Calculated properties

Q: What does WC give for Hf3 S4 Se4 W1 (space group Cm, #8) (Cm-ordered, unlike-pair fraction 33%) (remark: doubtful: it includes the strain energy of another functional's geometry)?
A: The energy relative to the R3m order is -30.14 meV/atom.

Task: estimate the PBEsol result for Li2 Re1 Se3 (space group R-3c, #167).
Answer: density 7.268 g/cm³, mean distance to the nearest neighbour 2.540 Å, lattice constant a 6.382 Å, lattice constant c 16.98 Å and mean distance from the Se site to its 6 nearest neighbours 2.557 Å

Q: What does vdW-DF-cx give for As1 Mg1 P1 (space group C222, #21)?
A: The volume is 23.2 Å³/atom.

Q: What does r²SCAN give for bismuth tantalate (space group Cmcm, #63)?
A: The density is 7.139 g/cm³, the mean distance to the nearest neighbour is 1.929 Å, the lattice constant a is 6.242 Å, the lattice constant b is 9.144 Å, the lattice constant c is 7.399 Å and the mean distance from the Ta site to its 4 nearest neighbours is 1.861 Å.
Experiment gives BiTaO4 (phase not stated) a density of 9.149 g/cm³ (from XRD lattice parameters).

Q: What does r²SCAN give for Rh1 Sn2 (space group I4/mcm, #140) (-1% biaxial strain parallel to (110))?
A: The strain normal to the (110) plane is 0.789 %.

Task: estimate the r²SCAN+SOC result for Ag4 Au5 Zn1 (space group P2/m, #10).
Answer: calculated band gap 0.00 eV

Q: What does MACE-MPA-0 (machine-learned potential) give for B1 Mg2 Pd6 (space group Fm-3m, #225)?
A: The lowest optical phonon at the zone centre (negative if imaginary) is 67.32 cm⁻¹.

Task: estimate the PBEsol result for Al3 Ga2 In1 N6 (space group P3m1, #156).
Answer: volume 11.6 Å³/atom

Q: What does DD-RSH-CAM give for Li1 O2 Y1 (space group P4/nmm, #129)?
A: The reflectance at 589 nm is 7.923 %, the refractive index at 589 nm is 1.784, the extinction coefficient at 589 nm is 0.000, the refractive index at 193 nm is 2.091 and the extinction coefficient at 193 nm is 0.046.

Task: estimate the r²SCAN-L result for V2N (space group P42/mnm).
Answer: volume 10.7 Å³/atom

Task: estimate the HSE06 result for Se1 V3 (space group I-42m, #121) (with the lattice vectors of V$_{3}$S).
Answer: density of states within about 0.4 eV of the Fermi level 0.527 states/eV per atom

Q: What does PBEsol give for Ni7 Sn1 (space group Fm-3m, #225)?
A: The energy of formation is -0.05 eV/atom.

Task: estimate the PBEsol result for Mo7 Ni1 (space group P2/m, #10) (remark: without LO-TO splitting).
Answer: top optical phonon 268 cm-1

Task: estimate the r²SCAN result for Br5 P1 Sr4 (space group C2/m, #12).
Answer: density 3.610 g/cm³, mean distance to the nearest neighbour 3.069 Å, lattice constant a 19.28 Å, lattice constant b 4.490 Å, lattice constant c 8.683 Å and β of the conventional cell 107.1 °

Task: estimate the BEEF-vdW result for Cu3 Ta1 (space group Pmmn, #59).
Answer: reflectance at 589 nm 57.81 %, refractive index at 589 nm 3.392, extinction coefficient at 589 nm 3.588, refractive index at 193 nm 1.583 and extinction coefficient at 193 nm 2.127

Task: estimate the PET-OMat-S (machine-learned potential) result for Cd1 Na2 S1 Te1 (space group P3m1, #156).
Answer: shear modulus (Hill average) 11.83 GPa, Young's modulus (Hill average) 30.68 GPa, elastic constant C11 50.27 GPa, elastic constant C12 24.78 GPa, elastic constant C13 14.04 GPa and elastic constant C33 31.43 GPa

Q: What does MACE-MPA-0+D3(BJ) (machine-learned potential) give for Hf1 S6 V1 Zr1 (space group P3m1, #156)?
A: The lowest optical phonon at the zone centre (negative if imaginary) is -96.19 cm⁻¹.

Q: What does MACE-MPA-0 (machine-learned potential) give for bcc niobium (-0.8% biaxial strain parallel to (110))?
A: The volume is 18.2 Å³/atom.
In the lab, unstrained Nb (Im-3m) shows a volume of 18.07 Å³/atom (diffraction).

Task: estimate the HSE06 result for Co1 Mn1 P1 (space group P-62m, #189).
Answer: density of states within about 0.2 eV of the Fermi level 0.267 states/eV per atom, spin polarisation near the Fermi level -1.29 % and largest spin moment on one atom 3.969 μB

Task: estimate the BEEF-vdW result for Co5 Si1 (space group Cmmm, #65).
Answer: volume 10.9 Å³/atom

Q: What does PET-OMat-S (machine-learned potential) give for Li2 Mg1 Si1 Te4 (space group I-42m, #121)?
A: The shear modulus (Hill average) is 13.12 GPa, the Young's modulus (Hill average) is 33.95 GPa, the elastic constant C11 is 42.84 GPa, the elastic constant C12 is 25.58 GPa, the elastic constant C13 is 18.75 GPa and the elastic constant C33 is 37.42 GPa.

Q: What does GFN1-xTB (tight binding) give for Pb4 Se1 Sn1 Te4 (space group I4/mmm, #139)?
A: The lowest optical phonon at the zone centre (negative if imaginary) is -69.11 cm⁻¹.

Task: estimate the r²SCAN result for Ag1 In2 Ni3 Zr2 (space group P-4m2, #115).
Answer: density 8.817 g/cm³, mean distance to the nearest neighbour 2.735 Å, lattice constant a 4.487 Å, lattice constant c 6.510 Å and mean distance from the Ag site to its 8 nearest neighbours 2.822 Å

Task: estimate the AM05 result for Au6 Sn5 (space group C2/c, #15) (-0.75% biaxial strain parallel to (001)).
Answer: density of states within about 0.4 eV of the Fermi level 0.366 states/eV per atom